Nb$_{4}$Mo$_{3}$Ru in Pmmm, no. 47 by r2SCAN => formation energy -0.21 eV/atom
Y$_{3}$AlN in Pm$\bar{3}$m, no. 221, +1.6% (111) biaxial strain, out-of-plane dimension fixed by HSE06 => calculated band gap 0.00 eV
KCaScF$_{6}$ in P$\bar{6}$, no. 174 by PBEsol => density 3.632 g/cm³, mean distance to the nearest neighbour 2.235 Å, lattice constant a 6.127 Å, lattice constant c 3.349 Å, mean distance from the K site to its 6 nearest neighbours 2.621 Å
Eu$_{6}$STe$_{5}$ in C2/m, no. 12 by HSE06 => largest spin moment on one atom 6.959 μB
MnP-type zirconium monotelluride in Pnma, no. 62 by optB86b-vdW => volume 24.3 Å³/atom; vs lab value: volume 24.20 Å³/atom (293 K, diffraction)
TiZrMoIr in F-43m by TPSS => density of states within about 0.2 eV of the Fermi level 0.849 states/eV per atom, mean Fermi velocity 3.598 10⁵ m/s
B$_{2}$PAs in I$\bar{4}$2d, no. 122, ε$_{biax}$ = +0.8% in the (100) plane by PBEsol => lattice constant c 9.359 Å, density 4.169 g/cm³, mean distance to the nearest neighbour 1.995 Å, shortest distance from As to its first shell of neighbours 2.074 Å, longest distance from As to its first shell of neighbours 2.075 Å, strain normal to the (100) plane -0.399 %
K2TaNbO6 in Imm2, -1% biaxial strain in the (010) plane by r2SCAN => volume 12.7 Å³/atom